Calculated properties

When Cu2HgGeS4 (I-42m) at ambient pressure is measured, the volume is 19.84 Å³/atom (diffraction). When Cu2HgGeS4 (Pmn21, orthorhombic) (pressurized to 12 GPa) is calculated with vdW-DF, the V/N is 19.1 Å³/atom.